First-principles data

Within PBEsol, cubic Sn3Sb2 (Pn-3m) ((001) plane strained biaxially by +2%) is found to have a strain-induced change in total energy of 0.963 meV atom⁻¹ and a mean in-plane normal stress in the tension-positive convention of 0.186 GPa. tetragonal HfSnGe2O8 (I-4) (-0.8% [001] uniaxial strain) was studied in PBEsol, where its atomic volume equals 10 Å³/atom. tetragonal TaRhCo2 (P4/mmm) ((100) plane strained biaxially by -0.75%) was studied in PET-OMat-S (machine-learned potential), where its frequency of the lowest Γ-point optical mode (negative values denote imaginary frequencies) equals 136.0 1/cm. Within PBEsol, monoclinic In5GaNAs5 (Cm) (+0.75% [001] uniaxial strain) is found to have a maximum distance from N to its first-shell neighbors of 1.984 angstrom and an average lateral strain of -0.255 %. Within PBEsol, orthorhombic TiNb3O8 (Immm) (at 16 GPa) is found to have a mean density of states in a window of roughly ±0.4 eV centred on E_F of 0.477 states/eV per atom. Within PBEsol, trigonal Hg2SSe (P3m1) (remark: without LO-TO splitting) is found to have a top zone-centre optical mode of 243 1/cm. A freestanding sheet of tin disulfide (strained +1.5% along both in-plane axes) was studied in PBE, where its strain-induced change in total energy equals 4.468 meV atom⁻¹ and its mean in-plane stress (σ_xx + σ_yy)/2 (negative in compression) equals 1.209 N/m. Within PBE, orthorhombic SiGe (Iba2) is found to have a mean density of states in a window of roughly ±0.2 eV centred on E_F of 0.138 states/eV per atom. Ta3WC4 (C2/c) was studied in r²SCAN+rVV10, where its computed band gap E_g equals 0.0 eV. Within r²SCAN, In3NP2 (P3m1) (remark: without LO-TO splitting) is found to have a top zone-centre optical mode of 503 1/cm. hexagonal SnSi2 (P6/mmm) was studied in PBEsol, where its atomic volume equals 20 Å³/atom. A freestanding sheet of tungsten diselenide (in the WS2 lattice) was studied in HSE06, where its computed direct band gap equals 2.804 eV. tetragonal barium oxide (P4/nmm) was studied in LDA, where its atomic volume equals 19 Å³/atom. Sc2PbTiO6 (Pmn21) was studied in MACE-MPA-0 (machine-learned potential), where its E_form equals -3.0 eV per atom. Hf2Ta2NbC5 (R-3m) (+2% biaxial strain in the (0001) plane) was studied in PBEsol, where its mean density of states in a window of roughly ±0.2 eV centred on E_F equals 0.262 states/eV per atom, its strain-induced change in total energy equals 16.39 meV atom⁻¹ and its mean in-plane normal stress in the tension-positive convention equals 11.41 GPa. Within r²SCAN, trigonal SnSeS (P3m1) is found to have a computed band gap E_g of 1.0 eV. When SnSeS (alloy, P-3m1) is measured, the band gap is 1.59 eV (nanostructure, diffuse reflectance). Within PBE+D3(BJ), hexagonal InVP2I2 (P-6m2) ((0001) plane strained biaxially by +1%) is found to have a (0001) out-of-plane strain of -0.239 %. Within SevenNet-0 (machine-learned potential), cubic perovskite cesium cadmium bromide (Pm-3m) is found to have a G_VRH of 10.40 GPa, a Young's modulus E in the Hill approximation of 27.51 GPa, an elastic modulus C11 of 44.02 GPa, an elastic modulus C12 of 16.83 GPa, an elastic modulus C44 of 8.68 GPa and a Poisson's ratio from the Hill-averaged bulk and shear moduli of 0.323. Experimentally, CsCdBr3 (P63/mmc) has a shear modulus of 4.5 GPa (single crystal, G44=G55, approximate). Within WC, monoclinic ZrHfSi2 (P21/m) is found to have a computed band gap E_g of 0.0 eV. Within WC, a freestanding sheet of BiSbGa2Te6 (remark: doubtful) is found to have an ionisation energy of 5.0 eV. Within revPBE, rhombohedral perovskite potassium niobate is found to have a computed direct band gap of 3.691 eV. Within r²SCAN, tetragonal Pb2CGe (P-4m2) is found to have a total DOS at the Fermi energy of 0.265 states/eV per atom and a mean carrier speed at the Fermi energy of 4.394 10⁵ m/s. Within r²SCAN, hexagonal Cu3Sn (P63/mmc) (remark: doubtful: the k-mesh, or the interpolation on it, may be too coarse) is found to have a c-axis length of 4.238 angstrom. Within HSE06@PBE, orthorhombic Ga2Al2AsP3 (Fmm2) (-1% [010] uniaxial strain) is found to have a computed direct band gap of 2.274 eV.